First-principles data

Compound	Space group	Theory	Atomic volume [Å3/atom]	lab value
Cd1 Mg2 P2	No. 115	BEEF-vdW	22.8	-
Br3 Mo1 Se1	No. 12	r2SCAN+rVV10	26.3	-
Co1 Mg4 Ni3 Si4	No. 6	r²SCAN	13.3	-
Al3 Ga2 Li5 O10	No. 160	r²SCAN	8.4	-
K2 P2 Rb2 Zn1	No. 166	LAK	36.4	-
Co2 O12 Sr3 Te2	No. 1	r2SCAN+rVV10	12.4	-
MgSnN2	Pna21	r²SCAN	13.9	-
silver chloride	No. 160	r²SCAN	24.4	AgCl (Fm-3m): volume = 21.33 Å³/atom (diffraction)
As2 Li1 Lu1 Mg1	No. 156	r²SCAN	20.8	-
Rb1 Te2 Y1	No. 166	r²SCAN	37.6	-
Ag1 Ca1 F4	No. 140	r²SCAN	13.7	-
nitrogen dioxide	No. 11	r2SCAN+D4	13.3	NO2 (P21/c): volume = 13.54 Å³/atom (228 K, diffraction)
Br1 Cu2 Ga1 Se2	No. 119	r2SCAN+rVV10	21.8	-
tetradymite-type Hf₂PTe₂	No. 166	r2SCAN+rVV10	24.7	-
full-Heusler Mn₂VSi	-	r²SCAN	11.2	-
layered alpha-lithium aluminate	-	PBE0	8.0	LiAlO2 (P41212): volume = 10.43 Å³/atom (345 K, diffraction)
Ta7Co3	P6/mmm	r²SCAN	15.7	-
Ra4CoO5	P4/nmm	r²SCAN	20.4	-
Au1 Fe6 Ni1	No. 139	r²SCAN	12.6	-
Ag1 La3 Ni1 O6	No. 167	r²SCAN	13.8	-
Cl4 H4 N4	No. 2	rev-vdW-DF2	15.1	-
Ag1 Ni1 Zr4	No. 97	r²SCAN	19.8	-
As1 Ir1 Sc1	No. 62	r²SCAN	16.4	-
Co3 Mg1 O6	No. 12	r2SCAN+U	9.8	-